DFT results

formula	space group	case	functional	result	measured
α-Zn3P2	-	at a pressure of 20 GPa	B3LYP	calculated band gap 1.32 eV	Zn3P2 (P42/nmc) at ambient pressure: band gap 1.5 eV
hexagonal Hf2CTe	P6_3/mmc, hexagonal	-	rSCAN	density of states within about 0.2 eV of the Fermi level 0.198 states/eV per atom	-
Ga4AsTe3	Cmmm	-	r²SCAN	density 6.529 g/cm³; mean distance to the nearest neighbour 2.793 Å; lattice constant a 8.120 Å; lattice constant b 11.46 Å; lattice constant c 4.025 Å; mean distance from the Ga site to its 6 nearest neighbours 2.864 Å	-
monoclinic BaCaAl4O8	Pm, monoclinic	under biaxial strain of -2.25% in the (100) plane	EV93	median energy of the optical transitions 11.98 eV	-
rhombohedral NaBiS2	R3m, rhombohedral	-	PET-OMat-S (machine-learned potential)	volume 24.9 Å³ per atom	-
monoclinic HfWV2C4	C2/m, monoclinic	-	r²SCAN	calculated band gap 0.00 eV	-
orthorhombic Sc4CSeS2	Cmme, orthorhombic	-	HSE	density of states within about 0.4 eV of the Fermi level 0.298 states/eV per atom	-
trigonal Be3Zn3Se4Te2	P3m1, trigonal	-	GGA-PBEsol	electron effective mass 0.17 electron masses	-
rhombohedral Hf2Mn3Fe	R-3m, rhombohedral	under biaxial strain of +0.75% in the (10-10) plane	SevenNet-l3i5 (machine-learned potential)	volume 14.4 Å³ per atom	-
WMoO6	R3m	-	DD-RSH-CAM	calculated band gap 4.07 eV	-
half-Heusler NiMnSb	F-43m, cubic	under biaxial strain of +2.25% in the (001) plane	LDA	density of states within about 0.2 eV of the Fermi level 0.281 states/eV per atom; mean Fermi velocity 7.242 10⁵ m/s; spin polarisation near the Fermi level 69.68 %; largest spin moment on one atom 3.435 μB; energy relative to the unstrained cell 9.639 meV/atom; mean in-plane stress, positive in tension 4.399 GPa	unstrained NiMnSb (F-43m): ordered moment 3.85 μB (for Mn, XMCD sum rules)
monoclinic C2HgN2Se2	C2/m, monoclinic	-	HSE06+D3	density 4.216 g/cm³; mean distance to the nearest neighbour 1.540 Å; lattice constant a 11.28 Å; lattice constant b 4.189 Å; lattice constant c 6.890 Å; β of the conventional cell 96.52 °	-
RuIn3	P42/mnm	-	HSE	lattice constant a 7.007 Å; lattice constant c 7.267 Å; density 8.293 g/cm³; mean distance to the nearest neighbour 2.664 Å; shortest distance from In to its first shell of neighbours 2.649 Å; longest distance from In to its first shell of neighbours 2.775 Å	a = 6.995, c = 7.236 Å (powder X-ray diffraction)
rhombohedral In6GaAs6Sb	R3m, rhombohedral	+3.6% equibiaxial strain in (0001), other strain components zero	r²SCAN	energy relative to the unstrained cell 28.28 meV/atom; mean in-plane stress, positive in tension 4.075 GPa	-
orthorhombic Sc4BiSe3	Pmmm, orthorhombic	uniaxially strained by +1.2% along [010]	HSE	calculated band gap 0.00 eV	-
Sr2AgO2I	R-3m	on the lattice of Sr2AgO2Br	DD-r2SCANH	onset of strong absorption (10 per μm) 5.098 eV; reflectance at 589 nm 10.33 %; refractive index at 589 nm 1.947; extinction coefficient at 589 nm 0.000; refractive index at 193 nm 2.147; extinction coefficient at 193 nm 0.424	-